Calculated properties

[r²SCAN-L] alpha-MoSi2: volume = 13 Å³ per atom [measured: volume 13.42 Å³/atom (diffraction)]